First-principles data

crystal	space group	system	method	calculated band gap [eV]	measured
Ge4S3Te	Amm2	-	HSE06 hybrid DFT	0.5	-
In7NP3As3	R3m	-	TASK	0.0	-
CaSb2O4	I4/mmm	-	DSH	2.6	-
Pb3MgSe4	R-3m	-1.5% uniaxial strain along [1-100]	r2SCAN meta-GGA	0.5	-
CaSe	R-3m	-	rev-vdW-DF2	2.2	CaSe (NaCl type, Fm-3m): band gap = 3.85 eV (single crystal, 2 K, indirect, X conduction band to Gamma valence band)
NbS	P-6m2	-	HISS	0.0	-
AlSnF5	Immm	-	HSE06 hybrid DFT	5.0	-
LuB12	Fm-3m	-	PBEsol+D3(BJ)-ATM	0.0	band gap = 0 eV (a metal, no gap)